Calculated properties

Task: estimate the SCAN result for alpha-GaAgO2 in R-3m, no. 166.
Answer: a-axis lattice constant 2.985 Å and unit cell dimension c 18.577 Å
Measurements on it find a = 2.989, c = 18.534 Å (3-layer polytype, powder).

Q: What does r²SCAN0 give for GaCl3 in C2/m, no. 12?
A: The a-axis lattice constant is 12.357 Å, the length of lattice vector b is 6.946 Å, the unit cell dimension c is 7.207 Å and the β angle is 126.56 °.

Q: What does vdW-DF-cx give for rock-salt SrSe in Fm-3m?
A: The a-axis lattice constant is 6.219 Å.
As measured, it has a = 6.24 Å (NaCl type).

Task: estimate the DFT (PBE) result for Th3Si2 in P4/mbm.
Answer: a-axis lattice constant 7.846 Å and unit cell dimension c 4.165 Å
As measured, it has a = 7.835, c = 4.154 Å (tetragonal).

Task: estimate the DFT (PBEsol) result for FeBaF4 in Cmc2_1, no. 36.
Answer: a-axis lattice constant 4.267 Å, length of lattice vector b 14.849 Å and unit cell dimension c 5.608 Å
Measurements on FeBaF4 (Cmc21) find a = 4.24 Å (on the paper's own axes).

Q: What does DFT-LDA give for L12 Pt3Cr in Pm-3m, no. 221?
A: The a-axis lattice constant is 3.833 Å.
As measured, it has a = 3.874 Å (quoted Cr-Cr distance along the cube edge).

Q: What does vdW-DF2 give for Bi2Ga4O9 in Pbam?
A: The a-axis lattice constant is 8.176 Å, the length of lattice vector b is 8.622 Å and the unit cell dimension c is 6.106 Å.
In the lab, it shows a = 7.733, b = 8.173, c = 5.823 Å (293 K, diffraction, on the paper's own axes).

Task: estimate the BEEF-vdW result for Co3CeB2 in P6/mmm, no. 191.
Answer: a-axis lattice constant 5.064 Å and unit cell dimension c 3.024 Å
As measured, Co3CeB2 (P6/mmm) has a = 5.057 Å (298 K).

Task: estimate the PBE0 result for alpha-ZnLiPO4.
Answer: a-axis lattice constant 17.313 Å, length of lattice vector b 9.781 Å, unit cell dimension c 17.205 Å and β angle 111.00 °

Q: What does SCAN give for zincblende GaN in F-43m, no. 216?
A: The a-axis lattice constant is 4.498 Å.
Experimentally, GaN (F-43m) has a = 4.5 Å (cubic).

Q: What does vdW-DF2 give for GaTb4SbS9 in Aea2, no. 41?
A: The a-axis lattice constant is 13.922 Å, the length of lattice vector b is 14.336 Å and the unit cell dimension c is 14.545 Å.
Experiment gives GaTb4SbS9 (Aea2) a = 13.53, b = 13.85, c = 14.05 Å (293 K, diffraction, on the paper's own axes).

Q: What does SCAN give for antifluorite Li2Te?
A: The a-axis lattice constant is 6.516 Å.
In the lab, it shows a = 6.5 Å (fluorite, X-ray diffraction).

Q: What does revPBE give for chalcopyrite CdSiAs2 in I-42d?
A: The a-axis lattice constant is 6.021 Å and the unit cell dimension c is 11.146 Å.
In experiments on CdSiAs2 (I-42d), a = 5.884, c = 10.882 Å (chalcopyrite, 298 K).

Task: estimate the DFT (r2SCAN) result for TlTaS3 in Pnma.
Answer: a-axis lattice constant 9.343 Å, length of lattice vector b 3.524 Å and unit cell dimension c 14.469 Å
Experiment gives it a = 9.228, b = 3.503, c = 14.209 Å (diffraction, on the paper's own axes).

Task: estimate the optB86b-vdW result for tetragonal Pb2CsBr5 in I4/mcm, no. 140.
Answer: a-axis lattice constant 8.473 Å and unit cell dimension c 14.909 Å
Experiment gives it a = 8.48, c = 15.25 Å (body-centered tetragonal, 300 K).

Task: estimate the DFT (r2SCAN) result for NiSO4 in Cmcm.
Answer: a-axis lattice constant 5.162 Å, length of lattice vector b 7.843 Å and unit cell dimension c 6.295 Å
Experimentally, it has a = 5.155, b = 7.842, c = 6.338 Å (diffraction, on the paper's own axes).

Q: What does DFT (r2SCAN) give for CeNaP2Se6 in P2_1/c, no. 14?
A: The a-axis lattice constant is 12.307 Å, the length of lattice vector b is 7.752 Å, the unit cell dimension c is 11.791 Å and the β angle is 112.16 °.

Task: estimate the rev-vdW-DF2 result for SnGeS3 in P2_1/c, no. 14.
Answer: a-axis lattice constant 7.260 Å, length of lattice vector b 10.125 Å, unit cell dimension c 6.900 Å and β angle 105.10 °
In the lab, SnGeS3 (P21/c) shows b = 10.22, c = 6.873 Å (on the paper's own axes).

Q: What does rVV10 give for SnMnPd2 in Fm-3m, no. 225?
A: The a-axis lattice constant is 6.464 Å.
Experimentally, it has a = 6.38 Å (L21, 298 K).

Task: estimate the hybrid DFT (HSE06) result for NiYSi3 in Cmmm, no. 65.
Answer: a-axis lattice constant 3.910 Å, length of lattice vector b 20.917 Å and unit cell dimension c 3.939 Å
Experiment gives it a = 3.93, b = 21.021, c = 3.96 Å (single crystal, single-crystal X-ray diffraction, on the paper's own axes).

Task: estimate the BLYP result for tetragonal AuCsBr3 perovskite.
Answer: a-axis lattice constant 8.262 Å and unit cell dimension c 12.267 Å
In the lab, it shows a = 7.787 Å (tetragonal distorted perovskite, single crystal, 298 K, single-crystal X-ray diffraction).

Task: estimate the r²SCAN-L result for ZnCu2GeSe4 in I-4, no. 82.
Answer: a-axis lattice constant 5.626 Å and unit cell dimension c 11.158 Å
Experiment gives it a = 5.61 Å (X-ray diffraction).

Task: estimate the B3LYP result for MoCdTeO6 in P-42_1m, no. 113.
Answer: a-axis lattice constant 5.339 Å and unit cell dimension c 9.613 Å
When it is measured, a = 5.284 Å (tetragonal).

Q: What does DFT (r2SCAN) give for Heusler MnCo2Si?
A: The a-axis lattice constant is 5.582 Å.
In the lab, it shows a = 5.656 Å (L21 full Heusler).

Q: What does DFT (PBEsol) give for monoclinic KClO3?
A: The a-axis lattice constant is 4.635 Å, the length of lattice vector b is 5.607 Å, the unit cell dimension c is 7.097 Å and the β angle is 109.23 °.
In experiments on KClO3 (P21/m), a = 4.657, b = 5.591, c = 7.099 Å (single crystal, single-crystal X-ray diffraction, on the paper's own axes).

Task: estimate the vdW-DF3-opt2 result for Fe2BP3O12 in P6_3/m, no. 176.
Answer: a-axis lattice constant 8.018 Å and unit cell dimension c 7.447 Å
Experimentally, Fe2BP3O12 (P63/m) has a = 8.031, c = 7.409 Å (hexagonal).

Q: What does vdW-DF-cx give for C15 Mo2Zr in Fd-3m, no. 227?
A: The a-axis lattice constant is 7.541 Å.
Experiment gives Mo2Zr (Fd-3m) a = 7.53 Å (MgCu2 type, 68 wt% Mo alloy annealed at 1350 C for 150 h).

Task: estimate the DFT (PBEsol) result for kyawthuite (BiSbO4).
Answer: a-axis lattice constant 11.998 Å, length of lattice vector b 4.934 Å, unit cell dimension c 5.501 Å and β angle 105.59 °
When it is measured, b = 4.878 Å (single crystal, single-crystal XRD, on the paper's own axes).

Task: estimate the RPBE result for monoclinic NiP2.
Answer: a-axis lattice constant 6.601 Å, length of lattice vector b 5.639 Å, unit cell dimension c 5.662 Å and β angle 119.31 °
Measurements on it find a = 6.374, b = 5.616, c = 5.629 Å (single crystal, 100 K, single-crystal X-ray diffraction, on the paper's own axes).

Task: estimate the revPBE+D3 result for V5Ge3 in I4/mcm.
Answer: a-axis lattice constant 9.400 Å and unit cell dimension c 4.730 Å
Experimentally, it has a = 9.55, c = 4.83 Å (W5Si3 type).

Task: estimate the DFT (PBEsol) result for FeSi-type OsSi in P2_13, no. 198.
Answer: a-axis lattice constant 4.743 Å
Measurements on OsSi (P213) find a = 4.729 Å (cubic FeSi type, 300 K).

Q: What does OFR2 give for half-Heusler NiHoSb?
A: The a-axis lattice constant is 6.254 Å.
Experimentally, it has a = 6.262 Å (MgAgAs type (half-Heusler)).